Computed values

formula; symmetry; case; method; result; experimental value
monoclinic lithium platinate; C2/m, #12; at 15 GPa; PBEsol; low-frequency dielectric constant 12.4; -
tetragonal Mg₂AuCu; P4/mmm, #123; -; r2SCAN; "(ρλ)_ab 9.003 10⁻¹⁶ Ω m²; ρ0λ along c 9.005 10⁻¹⁶ Ω m²"; -
trigonal CsLiZrF₆; P312, #149; -; WC; E_f -3.52 eV atom⁻¹; -
orthorhombic HfTaTi₂N₄; Cmmm, #65; -; PET-OMAD-S (machine-learned potential); E_f -1.75 eV atom⁻¹; -
monoclinic Cd₅NiO₆; C2/m, #12; -; r2SCAN; mean atomic volume 12.4 Å3/atom; -
monoclinic Mg₄CdZnSe₆; P2/m, #10; -; PBEsol; mean distance between the selenium site and the 6 closest atoms 2.729 Å; -
rhombohedral BaZrP₂; R3̄m, #166; -; HSE06; calculated electronic band gap 0.00 eV; -
hexagonal tungsten mononitride; P6₃/mmc, #194; -; TPSS; mean atomic volume 10.1 Å3/atom; WN (P-6m2): volume 10.23 Å³/atom (diffraction)